{"compound": "HfSe2", "space_group": "P21/c", "method": "r²SCAN", "separation of the closest pair of atoms [Å]": 2.617}
{"compound": "CdP2S6Sn", "space_group": "#148", "system": "2D sheet, 2L", "method": "HSE06@PBE", "electron affinity χ [eV]": 3.68}
{"compound": "B27 SiTi", "system": "(100) surface plane, 6.5 Å thin film", "method": "PBEsol", "mean nearest-neighbor separation [Å]": 2.427, "separation of the film's two opposite outermost atomic planes [Å]": 4.801, "separation of the closest pair of atoms [Å]": 2.364}
{"compound": "SnO2 (tin oxide)", "system": "film with its surfaces parallel to the (110) planes, ~7 Å thick, outermost Sn replaced by Nb", "method": "LDA", "work function φ [eV]": 5.97}
{"compound": "RuTiO4", "space_group": "Cmmm", "system": "(010) surface, 6.7 Å film", "method": "PBE", "density of electronic states g(E) within roughly 0.2 eV on either side of the Fermi level [states/eV per atom]": 0.505, "spin polarization around the Fermi energy [%]": -32.93, "maximum site-projected spin moment [Bohr magnetons]": 0.866}
{"compound": "Mg-Gd-Ga compound MgGdGa", "space_group": "#189", "system": "(10-10) surface plane, 18.8 Å thin film", "method": "PBEsol", "surface energy γ [J/m^2]": 1.34}
{"compound": "Al2B3N5", "space_group": "#44", "method": "HSE06@PBE", "calculated band gap Eg [eV]": 4.45}
{"compound": "WAs (tungsten arsenide)", "space_group": "#186", "method": "revPBE", "density of electronic states g(E) within roughly 0.4 eV on either side of the Fermi level [states/eV per atom]": 0.950}
{"compound": "rock-salt FNa", "space_group": "#225", "system": "(001) surface plane, 4.7 Å thin film", "method": "PBEsol", "surface energy γ [J/m^2]": 0.32}
{"compound": "TiVO3", "space_group": "R3c", "method": "PBEsol", "remark": "not the ground state; doubtful: the moment doesn't fit the electron count, so bands are partly filled on this k-mesh", "calculated energy gap between occupied and unoccupied states [eV]": 0.000}
{"compound": "D023 Al3Hf", "system": "(100) surface plane, 9.8 Å thin film", "method": "MACE-MPA-0 (machine-learned potential)", "surface energy γ [J/m^2]": 1.62}
{"compound": "Ag-Al compound AgAl", "space_group": "#187", "method": "LDA", "density of electronic states g(E) within roughly 0.4 eV on either side of the Fermi level [states/eV per atom]": 0.245}
{"compound": "HfZrTiN3 (hafnium zirconium titanium nitride)", "space_group": "#156", "system": "neutral Ti vacancy defect, 24 atoms per supercell", "method": "PBEsol", "average outward breathing displacement of the defect's nearest neighbours [Å]": 0.091, "maximum change in position of a host atom [Å]": 0.094}
{"compound": "Be2CdZnTe2Se2", "space_group": "Cm", "method": "PBEsol", "remark": "doubtful", "hole eff. mass (directional harmonic avg.) [mₑ]": 0.323}
{"compound": "MoRe3S4Te4", "space_group": "#160", "system": "neutral Re self-interstitial, pure-element reservoirs, 48-atom supercell", "method": "r²SCAN", "energy of formation [eV]": 3.62}
{"compound": "CuPt-type AlInP2", "system": "(11-20) surface plane, 6.1 Å thin film", "method": "r²SCAN", "valence band maximum below the vacuum level [eV]": 5.65}
{"compound": "Al8AsP7", "space_group": "#156", "method": "PBEsol", "theoretical density [g/cm^3]": 2.538, "mean nearest-neighbor separation [Å]": 2.372, "cell parameter a [Å]": 7.759, "lattice constant c [Å]": 6.368, "mean As–neighbor distance (4 nearest neighbors) [Å]": 2.436, "mean P–neighbor distance (4 nearest neighbors) [Å]": 2.372}
{"compound": "CoI2 (cobalt iodide)", "space_group": "#164", "system": "2D sheet, 1-layer", "method": "rev-vdW-DF2", "work function φ [eV]": 4.79}
{"compound": "S3Sb4Te3", "space_group": "#8", "system": "neutral H at an interstitial site, 30 atoms per supercell", "method": "LDA", "calculated largest energy gap near the Fermi level [eV]": 0.278, "calculated energy gap between occupied and unoccupied states [eV]": 0.000}
{"compound": "GaS", "space_group": "P63mc", "system": "sheet, 2 layers", "method": "HSE06@PBE", "valence band maximum below the vacuum level [eV]": 6.40, "experiment": "GaS (P63/mmc): ionisation energy = 6.5 eV (ultraviolet photoemission in ultrahigh vacuum)"}
{"compound": "GeSi5W3", "space_group": "#42", "system": "(010) surface plane, 20.7 Å thin film", "method": "LDA", "work function φ [eV]": 4.62}
{"compound": "Ni3Ga", "space_group": "Pm-3m", "method": "PBE+D2", "magnetic moment per atom [μB/atom]": 0.18, "experiment": "Ni3Ga (Pm-3m): saturation moment per atom = 0.029 μB (doped with 0.1 at.% Fe; printed per Fe atom, magnetization)"}
{"compound": "HgMnO3 (mercury manganese oxide)", "space_group": "#221", "method": "PBE+U", "remark": "doubtful", "density of electronic states g(E) within roughly 0.4 eV on either side of the Fermi level [states/eV per atom]": 0.446, "spin polarization around the Fermi energy [%]": 54.97}
{"compound": "HfNbAlC (hafnium niobium aluminum carbide)", "space_group": "#164", "system": "(11-20) surface plane, 6.4 Å thin film", "method": "PBE", "calculated band gap Eg [eV]": 0.00}